Simulation summary

crystal & symmetry & lab value & functional & bulk modulus [GPa] \\
\hline
monoclinic Ti$_{3}$SnO$_{7}$ & P2$_{1}$, no. 4 & - & r2SCAN & 147 \\
monoclinic BiTiO$_{3}$Br & C2/m, no. 12 & - & r2SCAN+rVV10 & 60 \\
Li2HfO3 & C2/c & - & r2SCAN & 115 \\
orthorhombic LuInO$_{3}$ & Ibca, no. 73 & - & r2SCAN+rVV10 & 169 \\
brown phase BaNd$_{2}$CuO$_{5}$ & - & - & r2SCAN & 134 \\
V5Al2C3 & R-3m & - & r2SCAN & 200 \\
trigonal CaBi$_{2}$O$_{6}$ & P$\bar{3}$1m, no. 162 & - & r2SCAN & 91 \\
tetragonal Hf$_{3}$TaRu$_{4}$ & P4/mmm, no. 123 & - & r2SCAN & 222 \\
tetragonal Mn$_{4}$Ni$_{15}$Pd & P4/mmm, no. 123 & - & r2SCAN & 192 \\
Heusler Pd2MnAl & Fm-3m & - & r2SCAN & 155 \\
orthorhombic Gd$_{5}$Y$_{3}$O$_{12}$ & I2$_{1}$2$_{1}$2$_{1}$, no. 24 & - & r2SCAN & 144 \\
monoclinic Li$_{7}$W$_{5}$O$_{16}$ & Cm, no. 8 & - & r2SCAN & 118 \\
hexagonal Mn$_{4}$FeGe$_{3}$ & P$\bar{6}$c2, no. 188 & - & r2SCAN & 117 \\
tetragonal Ba$_{2}$Zn$_{3}$Ga$_{5}$ & P$\bar{4}$m2, no. 115 & - & r2SCAN+rVV10 & 56 \\
ScTi2O5 & Cc & - & r2SCAN+U & 187 \\
Mn5Co3 & Im-3m & - & r2SCAN & 150 \\
hexagonal Ru$_{4}$Rh$_{3}$ & P6$_{3}$/m, no. 176 & - & r2SCAN & 314 \\
orthorhombic U$_{2}$Tc & Cmmm, no. 65 & - & r2SCAN+rVV10 & 158 \\
monoclinic MgV$_{4}$O$_{10}$ & P2$_{1}$/m, no. 11 & - & r2SCAN & 77 \\
Mo3B4 & Immm & - & r2SCAN & 322 \\
rhombohedral Cu$_{2}$TcCl$_{6}$ & R$\bar{3}$, no. 148 & - & r2SCAN+rVV10 & 24 \\
TaNb5C4 & C2/m & - & r2SCAN & 251 \\
trigonal Cd$_{3}$In$_{2}$S$_{6}$ & P3m1, no. 156 & - & r2SCAN+rVV10 & 68 \\
NiRh2 & Immm & - & r2SCAN & 238 \\
BaZrTeO6 & P312 & - & r2SCAN+rVV10 & 92 \\
Cu3InO6 & R-3 & - & r2SCAN & 169 \\
orthorhombic HoFeAl & Amm2, no. 38 & - & r2SCAN & 86 \\
triclinic Ca$_{3}$Co$_{16}$VO$_{32}$ & P1, no. 1 & - & r2SCAN+U & 109 \\
rhombohedral Nb$_{5}$W$_{2}$ & R$\bar{3}$m, no. 166 & - & r2SCAN & 210 \\
tetragonal CuHgSe$_{2}$ & I$\bar{4}$2d, no. 122 & - & r2SCAN & 62 \\
rhombohedral Ba$_{2}$CaC$_{6}$O$_{6}$N$_{6}$ & R$\bar{3}$, no. 148 & - & r2SCAN & 59 \\
cubic Bi$_{12}$SiO$_{20}$ & I23, no. 197 & bulk modulus 63 GPa (powder, synchrotron X-ray diffraction under pressure) & r2SCAN & 63 \\